Calculations on In3GaAl2N6 (P3m1) (+1.6% uniaxial strain along [11-20]) with GGA-PBE yield a length of lattice vector a of 3.363 Å, a c-axis lattice parameter of 16.46 Å, a theoretical density of 5.628 g/cm3, a mean NN distance of 1.997 Å, a shortest center-to-vertex distance in the Ga coordination polyhedron of 1.952 Å and a longest Ga bond length in the first coordination shell of 2.046 Å.
With GGA-PBEsol, we obtain for Fe (elemental iron) (Fm-3m) (spin-paired calculation) a length of lattice vector a of 3.421 Å, a theoretical density of 9.263 g/cm3 and a mean NN distance of 2.419 Å. Experiment gives Fe (Im-3m) a density of 7897 kg/m³ (293 K, pure). Experiment gives Fe (γ (fcc), Fm-3m) a = 3.6 Å (high-temperature phase).
With GGA-PBEsol, we obtain for μ-Ta<sub>7</sub>Fe<sub>6</sub> ((0001) in-plane biaxial strain of +0.8%) a length of lattice vector a of 4.930 Å, a c-axis lattice parameter of 26.37 Å, a theoretical density of 14.38 g/cm3, a mean NN distance of 2.541 Å, a shortest center-to-vertex distance in the Ta coordination polyhedron of 2.520 Å and a longest Ta bond length in the first coordination shell of 3.136 Å.
With GGA-PBE, we obtain for FeCo<sub>2</sub>Ni (C2/m) (uniaxially strained by +3% along [010]) a length of lattice vector a of 8.275 Å, a unit-cell edge length b of 2.570 Å, a c-axis lattice parameter of 4.321 Å, a theoretical density of 8.547 g/cm3, a mean NN distance of 2.491 Å and a shortest center-to-vertex distance in the Ni coordination polyhedron of 2.487 Å.
Calculations on tetragonal calcium tungsten oxide ((001) in-plane biaxial strain of -3%) with GGA-PBE yield a length of lattice vector a of 5.137 Å, a c-axis lattice parameter of 11.78 Å, a theoretical density of 6.150 g/cm3, a mean NN distance of 1.895 Å, a shortest center-to-vertex distance in the O coordination polyhedron of 1.794 Å and a longest O bond length in the first coordination shell of 1.794 Å. When unstrained CaWO4 (scheelite, I41/a) is measured, a = 5.25, c = 11.39 Å and the density is 6 g/cm³ (specific gravity of mineral).
Calculations on B2 AuZn (Pm-3m) with GGA-PBEsol yield a length of lattice vector a of 3.134 Å, a theoretical density of 14.15 g/cm3 and a mean NN distance of 2.714 Å. As measured, it has a = 3.12 Å (B2).
Calculations on Al<sub>4</sub>AsPS<sub>3</sub> (P-6m2) with GGA-PBE yield a length of lattice vector a of 7.572 Å, a c-axis lattice parameter of 3.570 Å, a theoretical density of 2.904 g/cm3 and a mean NN distance of 2.431 Å.
With r²SCAN, we obtain for Ag<sub>2</sub>CuIn (P-6m2) (external pressure of 4 GPa) a length of lattice vector a of 2.957 Å, a c-axis lattice parameter of 17.72 Å, a theoretical density of 9.750 g/cm3, a mean NN distance of 2.752 Å and an average In-site bond length (12 nearest neighbors) of 2.898 Å.
With GGA-PBEsol, we obtain for TlInAsBr (Fmmm) (-1% biaxial strain in the (100) plane) a length of lattice vector a of 7.100 Å, a unit-cell edge length b of 10.72 Å, a c-axis lattice parameter of 11.53 Å, a theoretical density of 7.178 g/cm3, a mean NN distance of 2.844 Å and a shortest center-to-vertex distance in the As coordination polyhedron of 2.651 Å.
With r²SCAN, we obtain for AsB<sub>3</sub>O<sub>6</sub> (C2) a length of lattice vector a of 6.993 Å, a unit-cell edge length b of 5.069 Å, a c-axis lattice parameter of 6.280 Å, a theoretical density of 3.151 g/cm3, a mean NN distance of 1.409 Å and a ∠(a, c) of the conventional cell of 105.7 °.
Calculations on Cu (copper) (Fm-3m) with GGA-PBEsol yield a length of lattice vector a of 3.578 Å, a theoretical density of 9.217 g/cm3, a mean NN distance of 2.530 Å and a min. NN distance for Cu of 2.530 Å. Measurements on Cu (Fm-3m) find a = 3.608 Å (fcc, 293 K) and a density of 8.89 g/cm³ (rolled).
With LDA, we obtain for Cs<sub>2</sub>In<sub>2</sub>Br<sub>3</sub>F<sub>3</sub> (R3m) a length of lattice vector a of 7.211 Å, a c-axis lattice parameter of 17.25 Å, a theoretical density of 5.080 g/cm3, a mean NN distance of 2.524 Å, a shortest center-to-vertex distance in the In coordination polyhedron of 2.076 Å and a longest In bond length in the first coordination shell of 2.560 Å.
Calculations on TiTaN2 (P4/mmm) with GGA-PBE yield a length of lattice vector a of 3.075 Å, a c-axis lattice parameter of 4.324 Å, a theoretical density of 10.43 g/cm3 and a mean NN distance of 2.162 Å.
Calculations on hexagonal close-packed yttrium (external pressure of 6 GPa) with GGA-PBEsol yield a length of lattice vector a of 3.439 Å, a c-axis lattice parameter of 5.403 Å, a theoretical density of 5.335 g/cm3, a mean NN distance of 3.353 Å, a shortest center-to-vertex distance in the Y coordination polyhedron of 3.353 Å and a longest Y bond length in the first coordination shell of 3.439 Å. Measurements on Y (hexagonal, P63/mmc) at ambient pressure find a = 3.65, c = 5.73 Å. Measurements on Y (α, P63/mmc) at ambient pressure find a density of 4.5 g/cm³ (300 K).
With r²SCAN, we obtain for IrO2 (P42/mnm) (-2% uniaxial strain along [110]) a length of lattice vector a of 4.444 Å, a c-axis lattice parameter of 3.182 Å, a theoretical density of 11.86 g/cm3, a mean NN distance of 1.946 Å, a shortest center-to-vertex distance in the Ir coordination polyhedron of 1.928 Å and a longest Ir bond length in the first coordination shell of 1.999 Å. Experiment gives unstrained IrO2 (P42/mnm) a density of 11.7 g/cm³. Experiment gives unstrained IrO2 (rutile, P42/mnm) a = 4.49, c = 3.14 Å.
With GGA-PBEsol, we obtain for T-La2CuO4 (I4/mmm) a length of lattice vector a of 3.758 Å, a c-axis lattice parameter of 13.05 Å, a theoretical density of 7.303 g/cm3, a mean NN distance of 2.124 Å, a shortest center-to-vertex distance in the Cu coordination polyhedron of 1.879 Å and a longest Cu bond length in the first coordination shell of 1.879 Å. In experiments on it, a = 3.778, c = 13.093 Å (tetragonal K2NiF4 type). In experiments on La2CuO4 (Cmce), the density is 7.03 g/cm³ (single crystal, annealed in N2).
Calculations on Ag<sub>2</sub>Cu<sub>3</sub>InSn<sub>2</sub> (Pm) ((100) in-plane biaxial strain of -2%) with r²SCAN yield a length of lattice vector a of 5.486 Å, a unit-cell edge length b of 4.108 Å, a c-axis lattice parameter of 6.335 Å, a theoretical density of 8.871 g/cm3, a mean NN distance of 2.651 Å and a shortest center-to-vertex distance in the Cu coordination polyhedron of 2.493 Å.
With PBE+D3(BJ), we obtain for Sn<sub>2</sub>Ge<sub>2</sub>SSe<sub>7</sub> (Cm) (uniaxially strained by +2% along [001]) a length of lattice vector a of 24.41 Å, a unit-cell edge length b of 3.685 Å, a c-axis lattice parameter of 6.543 Å, a theoretical density of 5.648 g/cm3, a mean NN distance of 2.597 Å and a shortest center-to-vertex distance in the Sn coordination polyhedron of 2.618 Å.
Calculations on TlAl<sub>2</sub>CAs (P4mm) ((001) in-plane biaxial strain of +2%) with GGA-PBEsol yield a length of lattice vector a of 3.921 Å, a c-axis lattice parameter of 6.675 Å, a theoretical density of 5.587 g/cm3, a mean NN distance of 2.280 Å, a shortest center-to-vertex distance in the As coordination polyhedron of 2.515 Å and a longest As bond length in the first coordination shell of 2.515 Å.
Calculations on CoCu (Cmmm) (at 6 GPa) with GGA-PBEsol yield a length of lattice vector a of 2.593 Å, a unit-cell edge length b of 4.008 Å, a c-axis lattice parameter of 4.132 Å, a theoretical density of 9.472 g/cm3, a mean NN distance of 2.387 Å and an average Cu-site bond length (8 nearest neighbors) of 2.413 Å.
With r²SCAN, we obtain for CaZnGeSb<sub>2</sub> (P-6m2) a length of lattice vector a of 4.332 Å, a c-axis lattice parameter of 17.87 Å, a theoretical density of 4.823 g/cm3 and a mean NN distance of 2.794 Å.
With GGA-PBE, we obtain for Ni<sub>3</sub>In<sub>2</sub>Sb<sub>2</sub> (Cm) ((010) in-plane biaxial strain of -1.5%) a length of lattice vector a of 12.21 Å, a unit-cell edge length b of 4.133 Å, a c-axis lattice parameter of 5.212 Å, a theoretical density of 8.485 g/cm3, a mean NN distance of 2.585 Å and a shortest center-to-vertex distance in the Ni coordination polyhedron of 2.496 Å.
With GGA-PBE, we obtain for BiVO<sub>4</sub> (bismuth orthovanadate) (P-4m2) (external pressure of 20 GPa) a length of lattice vector a of 3.471 Å, a c-axis lattice parameter of 5.087 Å, a theoretical density of 8.777 g/cm3, a mean NN distance of 2.093 Å, a shortest center-to-vertex distance in the Bi coordination polyhedron of 2.248 Å and a longest Bi bond length in the first coordination shell of 2.248 Å. Experiment gives BiVO4 (pucherite, Pbcn) at ambient pressure a density of 6.57 g/cm³.
Calculations on alpha′-Ag<sub>3</sub>In (Pm-3m) (external pressure of 5 GPa) with GGA-PBEsol yield a length of lattice vector a of 4.080 Å, a theoretical density of 10.72 g/cm3, a mean NN distance of 2.885 Å, a shortest center-to-vertex distance in the Ag coordination polyhedron of 2.885 Å, a longest Ag bond length in the first coordination shell of 2.885 Å and a volumetric strain of -4.277 %. As measured, Ag3In (Pm-3m) at ambient pressure has a = 4.144 Å (diffraction).
Calculations on MgMnZnN3 (Cc) (no spin) with GGA-PBE yield a length of lattice vector a of 9.694 Å, a unit-cell edge length b of 5.608 Å, a c-axis lattice parameter of 5.155 Å, a theoretical density of 4.424 g/cm3 and a mean NN distance of 1.855 Å.
With PBE+U, we obtain for Co<sub>3</sub>Sn<sub>2</sub>O<sub>8</sub> (P2<sub>1</sub>/c) a length of lattice vector a of 6.222 Å, a unit-cell edge length b of 5.590 Å, a c-axis lattice parameter of 9.365 Å and a ∠(a, c) of the conventional cell of 93.20 °.
With GGA-PBE, we obtain for delafossite LaCuO<sub>2</sub> (R-3m) ((0001) in-plane biaxial strain of +1.5%) a length of lattice vector a of 3.924 Å, a c-axis lattice parameter of 16.85 Å, a theoretical density of 5.199 g/cm3, a mean NN distance of 1.978 Å, a shortest center-to-vertex distance in the O coordination polyhedron of 1.813 Å and a longest O bond length in the first coordination shell of 1.813 Å. Experiment gives unstrained LaCuO2 (delafossite, R-3m) a = 3.833, c = 17.092 Å.
With PBE+U, we obtain for Rb<sub>3</sub>MgNi<sub>2</sub>F<sub>9</sub> (P6<sub>3</sub>/mmc) a length of lattice vector a of 5.916 Å and a c-axis lattice parameter of 14.48 Å.
Calculations on NbMoCN (P3m1) with GGA-PBE yield a length of lattice vector a of 2.934 Å, a c-axis lattice parameter of 5.785 Å, a theoretical density of 8.273 g/cm3, a mean NN distance of 2.207 Å, a shortest center-to-vertex distance in the Mo coordination polyhedron of 2.183 Å and a longest Mo bond length in the first coordination shell of 2.234 Å.
Calculations on K2SrSnBr6 (P4/m) (at 4 GPa) with LDA yield a length of lattice vector a of 7.422 Å, a c-axis lattice parameter of 5.578 Å, a theoretical density of 4.128 g/cm3, a mean NN distance of 2.873 Å and an average Sr-site bond length (6 nearest neighbors) of 2.814 Å.
Calculations on EuSrSeTe (R3m) with GGA-PBE yield a length of lattice vector a of 4.527 Å, a c-axis lattice parameter of 22.33 Å, a theoretical density of 5.607 g/cm3, a mean NN distance of 3.162 Å, a shortest center-to-vertex distance in the Sr coordination polyhedron of 3.171 Å and a longest Sr bond length in the first coordination shell of 3.308 Å.
Calculations on rock-salt HfC (Fm-3m) with r²SCAN yield a length of lattice vector a of 4.634 Å, a theoretical density of 12.72 g/cm3 and a mean NN distance of 2.317 Å. As measured, HfC (Fm-3m) has a = 4.639 Å (NaCl type) and a density of 12.67 g/cm³ (fcc).